HSE06 gives zinc palladium fluoride (ZnPdF6) in R-3, No. 148 a theoretical E_gap of 3.9 eV.
HSE06 predicts that cubic CaZrO3 in Pm-3m has a theoretical E_gap of 4.9 eV.
PBE predicts that rhodium tin sulfide (RhSnS) in P2_1/c, No. 14 has a theoretical E_gap of 0.0 eV.
PBE predicts that rubidium vanadium molybdenum chloride (RbVMoCl6) in P3m1, No. 156 has a theoretical E_gap of 1.0 eV.
r2SCAN predicts that magnesium tantalum nitride (Mg7TaN2) in P-6m2, No. 187 has a theoretical E_gap of 0.0 eV.
r2SCAN predicts that B6 C3 Gd1 Th2 in P6/mmm, No. 191 has a theoretical E_gap of 0.0 eV.
HSE06 gives F3 La4 N3 in Pmma, No. 51 a theoretical E_gap of 1.0 eV.
DD-r²SCANH with spin-orbit coupling gives orthorhombic LaScO3 in Pnma a theoretical E_gap of 6.6 eV. In experiments on it, the band gap is 6.0 eV (onset of optical conductivity).
HSE06 gives lithium copper sulfide (LiCuS) in P1, No. 1 a theoretical E_gap of 2.2 eV. Measurements on LiCuS (phase not stated) find an optical gap of 2.0 eV (indirect transition assumed, sputtered film, optical transmission and reflection).
PBE+U gives As1 Cr1 Mn1 O6 in P4_2nm, No. 102 a theoretical E_gap of 0.3 eV.
r²SCAN+D4 gives As3PO2S3 in P21/m a theoretical E_gap of 2.2 eV.
HSE06 predicts that I3 O1 P1 in R3m, No. 160 has a theoretical E_gap of 2.3 eV.
an optimally tuned hybrid with spin-orbit coupling gives Hg2SnSe4 in I-4 a theoretical E_gap of 1.0 eV.
HSE06 gives lutetium gold oxide (Lu3AuO4) in Cmcm, No. 63 a theoretical E_gap of 2.2 eV.
HSE06 predicts that Cs2KAg3P2 in R-3m has a theoretical E_gap of 2.1 eV.
HSE06 gives rubidium calcium hydride (Rb2CaH4) in I4/mmm, No. 139 a theoretical E_gap of 4.4 eV.
r²SCAN+rVV10 gives rubidium sodium ruthenium chloride (Rb2NaRuCl6) in P-3m1, No. 164 a theoretical E_gap of 0.6 eV.
r2SCAN predicts that F6 Ge1 Pd1 in R-3, No. 148 has a theoretical E_gap of 2.5 eV.
HSE06 predicts that Cs3AuO in Pm-3m has a theoretical E_gap of 0.8 eV.
HSE06 gives scandium hafnium nitride (ScHf3N5) in Cm, No. 8 a theoretical E_gap of 1.8 eV.
HSE06 predicts that MgB2C2 in P-3m1 has a theoretical E_gap of 3.0 eV.
r²SCAN+U predicts that lithium iron oxide (Li2FeO3) in C2/c, No. 15 has a theoretical E_gap of 0.3 eV.
HSE06 predicts that PdSe6I2 in P-1 has a theoretical E_gap of 1.2 eV.
r2SCAN gives Ba2SrPb2O7 in Cmc21 a theoretical E_gap of 1.3 eV.
HSEsol predicts that ordered GeSe0.5S0.5 in Pmc2_1, No. 26 has a theoretical E_gap of 1.3 eV. Experiment gives GeSe0.5S0.5 (alloy, Pnma) a band gap of 1.38 eV (polarised absorption and photoreflectance).
r2SCAN predicts that copper aluminate spinel has a theoretical E_gap of 0.0 eV.
HSE06 predicts that intermetallic LaRh in Fm-3m, No. 225 has a theoretical E_gap of 0.0 eV.
HSE06 predicts that KAgAu2Se2 in C2/m has a theoretical E_gap of 2.1 eV.
PBE predicts that Mg1 O4 Pb1 Si1 in Cc, No. 9 has a theoretical E_gap of 4.0 eV.
HSE06 gives LiTl2BiF6 in Fm-3m a theoretical E_gap of 5.2 eV.
HSE06 predicts that Cu1 F1 S1 Sr1 in Cmcm, No. 63 has a theoretical E_gap of 2.2 eV. As measured, Cu1 F1 S1 Sr1 (P4/nmm) has a band gap of 3.1 eV.
HSEsol predicts that Mg2 Se4 Si1 in I-4, No. 82 has a theoretical E_gap of 3.2 eV.